Formula; Space group; System; Method; Calculated band gap [eV]; experimental value
orthorhombic lanthanum iodide LaI3; Cmcm, No. 63; freestanding sheet, 3-layer; HSE06+D3(BJ); 2.8; bulk LaI3 (Cmcm): band gap = 3.3 eV
monoclinic intermetallic Nb3W2; C2/m, No. 12; -; HSE; 0.0; -
monoclinic cadmium mercury zinc sulfide CdHg2Zn2S5; Cm, No. 8; -; mTASK; 1.9; -
tetragonal intermetallic ScHfSn (100) surface; P4/nmm, No. 129; 12.5 Å thick film; HISS; 0.0; -
Sr5Sn2; -; (001) film, about 8 Å thick; LDA; 0.0; -
orthorhombic magnesium niobium sulfide MgNb2S4 (001) surface; Pnnm, No. 58; 8.4 Å thick film; HSE; 0.6; -
tetragonal intermetallic SrZn2InGa (100) surface; I4mm, No. 107; 4.4 Å thick film; LDA; 0.0; -
Fe3RhCo2; P4/mmm; (110) surface, 4.0 Å film; HISS; 0.0; -